PBEsol+D3(BJ) predicts that Ca2SSe in R-3m has a volume of 22.9 Å³/atom.

As measured, Ca3Ga3Si2TaO14 (P321) has a volume of 12.35 Å³/atom (diffraction). GGA-PBEsol predicts that catangasite (Ca$_{3}$Ga$_{3}$Si$_{2}$TaO$_{14}$) has a volume of 12.2 Å³/atom.